HgSe2Zn [#122] by DFT (r2SCAN) → directional harmonic mean hole mass ⟨1/m_h*⟩⁻¹ 0.141 m0
YPd5Al [P4/mmm] by hybrid DFT (HSE06) → electronic DOS in a window of about ±0.4 eV centered on the Fermi energy 0.235 states/eV per atom
AuIn4Pd [#123], neutral antisite gold on the palladium sublattice, 24-atom cell by r²SCAN+D3(BJ)-ATM → electronic DOS in a window of about ±0.4 eV centered on the Fermi energy 0.332 states/eV per atom
B2Ta3 [#127], phosphorus dopant on a boron site, 1 in 12 by TASK → electronic DOS in a window of about ±0.4 eV centered on the Fermi energy 0.221 states/eV per atom
Mo2N6TaW3 [#8], neutral antisite tantalum on the tungsten sublattice (site 3 of 3), 36-atom cell by BEEF-vdW → electronic DOS in a window of about ±0.4 eV centered on the Fermi energy 0.484 states/eV per atom
Y2OBr2 [C2/m] by r²SCAN+D3(BJ) → a 19.81 angstrom, unit-cell parameter b 3.887 angstrom, unit cell dimension c 6.634 angstrom, ρ 4.625 g/cm3, mean nearest-neighbor separation 2.486 angstrom, conventional unit cell angle β 96.35 deg
CaGe4In2Ir4 [#121], (100) face, 10.3 Å film by DFT (PBEsol) → surface formation energy 2.00 J/m2
MgCdTe2 [R3m] by PET-OMat-S (machine-learned potential) → formation energy -0.67 eV per atom
ZrPd5In4 [P4/mmm], (101) surface, 13.0 Å film by HSE12s (remark: doubtful: it includes the strain energy of another functional's geometry) → surface formation energy 1.38 J/m2
Al4CuMo8Nb2Pt [#8] by vdW-DF3-opt1 (remark: doubtful: it includes the strain energy of another functional's geometry) → E_mix (ref. NbMo4CuAl2 and NbMo4PtAl2, both Pm) -9.637 meV atom⁻¹
NiSeS, sheet by DFT (LDA) → electronic DOS in a window of about ±0.4 eV centered on the Fermi energy 0.474 states/eV per atom
PSU [#129], (100) face, 9.3 Å film by HISS → magnetization M 0.83 μB/atom
ScAgZn2 [Fm-3m], neutral Sc vacancy, 32-atom cell, from the pure elements by DFT (LDA) (remark: doubtful: it includes the strain energy of another functional's geometry) → E_form 1.84 eV
Al2InN4Y [#156], oxygen dopant on a nitrogen site (next to 3 In and 1 Y), under +3% of biaxial strain in the (0001) plane (on the ordered crystal's own axes), 25% O by hybrid DFT (HSE06) → calculated largest energy gap near the Fermi level 0.612 eV, calculated energy gap between occupied and unoccupied states 0.000 eV
HfSSe3Te2Zr2 [#8] by r²SCAN+D3(BJ) → average distance d_avg from Hf to the 6 nearest atoms 2.648 angstrom, average distance d_avg from Zr to the 6 nearest atoms 2.773 angstrom
MnRu15Si8 [Cm] by DFT (LDA) → electronic DOS in a window of about ±0.4 eV centered on the Fermi energy 0.796 states/eV per atom, spin polarisation of the electronic states near the Fermi level -0.59 %, largest single-site spin moment (m_max) 2.249 Bohr magnetons
Co2Fe3Pt4 [#12] by DFT (PBEsol) → atomic volume 13.0 Å³ per atom
HZO [#109], neutral oxygen vacancy (site 1 of 5), 24-atom cell by DD-r²SCANH → calculated largest energy gap near the Fermi level 3.531 eV, calculated energy gap between occupied and unoccupied states 2.662 eV
Bi5PtSr8 [#82], neutral bismuth vacancy (site 1 of 2), 28-atom cell by DFT (r2SCAN) → electronic DOS in a window of about ±0.4 eV centered on the Fermi energy 0.206 states/eV per atom
Ga3Pt3Sc [#148], (0001) face, 11.7 Å film by r²SCAN+rVV10 → WF 3.02 eV
BeCN2 [#122], (110) face, 13.6 Å film by hybrid DFT (HSE06) → mean nearest-neighbor separation 1.330 angstrom, geometric slab thickness excluding atomic radii 12.08 angstrom, minimum distance between any two atoms 1.175 angstrom
BaCaCu2Si2 [#164], (11-20) face, 6.1 Å film by hybrid DFT (HSE06) (remark: doubtful: it includes the strain energy of another functional's geometry) → surface formation energy 0.89 J/m2
Cs2H2Pd [#58], neutral cesium vacancy, 30-atom cell, from the pure elements by PET-OMat-S+D3(BJ) (machine-learned potential) → E_form 1.77 eV
CFeHfRu2 [#123], neutral iron vacancy, 30-atom cell by PBEsol+DMFT → max. long-lived d moment (PM state) 1.015 Bohr magnetons, max. d-shell μ_inst 1.945 Bohr magnetons
D022 TaAl3 [I4/mmm], Zn substituting for Ta, 1 in 9 by r²SCAN-L → electronic DOS in a window of about ±0.4 eV centered on the Fermi energy 0.230 states/eV per atom
potassium hexafluoroiridate(V) [#166], (11-20) face, 11.4 Å film by DFT (LDA) (remark: doubtful: it includes the strain energy of another functional's geometry) → surface formation energy 0.21 J/m2
Cu6PdPt5 [#10], (001) face, 6.5 Å film by EAM (force field) → surface formation energy 2.44 J/m2
fergusonite lanthanum niobate, yttrium dopant on a niobium site, 1 in 4 by DFT (r2SCAN) → calculated largest energy gap near the Fermi level 3.446 eV, calculated energy gap between occupied and unoccupied states 0.452 eV; vs lab value: undoped LaNbO4 (monoclinic fergusonite, C2/c): band gap 4.35 eV (powder, UV-vis diffuse reflectance)
cubic strontium ferrate(IV), boron dopant on an oxygen site, 1 in 24 by hybrid DFT (HSE06) → electronic DOS in a window of about ±0.4 eV centered on the Fermi energy 0.029 states/eV per atom, spin polarisation of the electronic states near the Fermi level 99.97 %, total spin magnetic moment of the cell 37 Bohr magnetons, largest single-site spin moment (m_max) 4.046 Bohr magnetons
AlAsGaN [#17], (110) face, 7.1 Å film by hybrid DFT (HSE06) → IP 5.36 eV
Al2Fe3Ti [#123], (101) face, 10.9 Å film by DFT (r2SCAN) (remark: doubtful) → magnetization M 0.58 μB/atom
stannite CdCu2GeTe4, manganese dopant on a cadmium site, 1 in 5 by r²SCAN+rVV10 (remark: doubtful: it includes the strain energy of another functional's geometry) → substitutional energy -0.04 eV